crystal & space group & system & measured & functional & theoretical band gap [eV] \\
\hline
tetragonal Tl$_2$CdSnSe$_4$ (thallium cadmium tin selenide) & I$\bar{4}$2m & - & band gap = 1.39 eV (optical) & HSE06 & 1.28 \\
hexagonal YAlO$_3$ & - & single point on the r2SCAN geometry & - & evGW0 & 6.44 \\